Lattice constant a, by material and method

K2NaFeF6 (Fm-3m)
- calculated, PBE+U: 8.46 Å
- calculated, DFT (PBE): 8.462 Å
- calculated, r2SCAN meta-GGA: 8.27 Å
- experiment: 8.323 Å (elpasolite, X-ray diffraction)

DyNi9In2 (P4/mbm)
- calculated, DFT (PBE): 8.218 Å
- experiment: 8.2 Å (YNi9In2 type)

EuTe (Fm-3m)
- calculated, DFT (PBEsol): 6.373 Å
- experiment: 6.57 Å (rock-salt)
- experiment: 6.598 Å (rock salt, undoped, insulating)
- experiment: 6.6 Å (NaCl type, 298 K)

CeCo3B2 (P6/mmm)
- calculated, HSE06 hybrid DFT: 5.234 Å
- calculated, PBE0: 5.232 Å
- calculated, DFT (PBE): 5.037 Å
- experiment: 5.061 Å (298 K)
- experiment: 5.057 Å (298 K)
- experiment: 5.058 Å (298 K)

LaCo2Ge2 (I4/mmm)
- calculated, DFT (PBEsol): 4.006 Å
- calculated, r2SCAN meta-GGA: 4.025 Å
- calculated, DFT (PBE): 4.068 Å
- experiment: 4.11 Å (powder X-ray diffraction)

Cs2PuCl6 (P-3m1)
- calculated, DFT (PBEsol): 7.371 Å
- experiment: 7.44 Å (J1_13 type)
- experiment: 7.43 Å (K2GeF6 type, powder)

η-Cu2In
- calculated, DFT (PBEsol): 4.393 Å
- calculated, r2SCAN meta-GGA: 4.416 Å
- calculated, DFT (PBE): 4.475 Å
- experiment: 4.278 Å (Ni2In type)
- experiment: 4.29 Å (NiAs type, room-temperature phase)
- experiment: 4.294 Å (powder X-ray diffraction)

MnAl (P4/mmm)
- calculated, DFT (PBEsol): 2.73 Å
- experiment: 2.77 Å (τ, tetragonally distorted CsCl type)

Cu2CoSiS4 (I-42m)
- calculated, DFT (PBEsol): 5.113 Å
- calculated, r2SCAN meta-GGA: 5.185 Å
- experiment: 5.264 Å (X-ray powder diffraction)
- experiment: 5.27 Å (stannite, 300 K)

TlBe2BO3F2 (R32)
- calculated, DFT (PBE): 4.471 Å
- experiment: 4.439 Å (293 K, diffraction)

ThAl3 (P63/mmc)
- calculated, r2SCAN meta-GGA: 6.542 Å
- experiment: 6.499 Å (hexagonal, X-ray diffraction)

Li2PbGeS4 (I-42m)
- calculated, r2SCAN meta-GGA: 6.518 Å
- calculated, DFT-LDA: 6.421 Å
- calculated, DFT (PBE): 6.54 Å
- experiment: 6.522 Å

CsNO2 (P3121)
- calculated, r2SCAN meta-GGA: 5.93 Å
- experiment: 5.867 Å (neutron powder diffraction)

CaCu2S2 (P-3m1)
- calculated, r2SCAN meta-GGA: 3.894 Å
- calculated, HSE06 hybrid DFT: 3.933 Å
- experiment: 3.94 Å (single crystal, single-crystal X-ray diffraction)

Sr2H3I (P-3m1)
- calculated, r2SCAN meta-GGA: 4.24 Å
- calculated, DFT (PBE): 4.248 Å
- experiment: 4.26 Å

CaMg2Bi2 (P-3m1)
- calculated, DFT (PBE): 4.787 Å
- calculated, DFT (PBEsol): 4.733 Å
- calculated, HSE06 hybrid DFT: 4.754 Å
- experiment: 4.73 Å (Al2CaSi2 type, X-ray diffraction)
- experiment: 4.724 Å (trigonal CaAl2Si2-type, 300 K, powder XRD)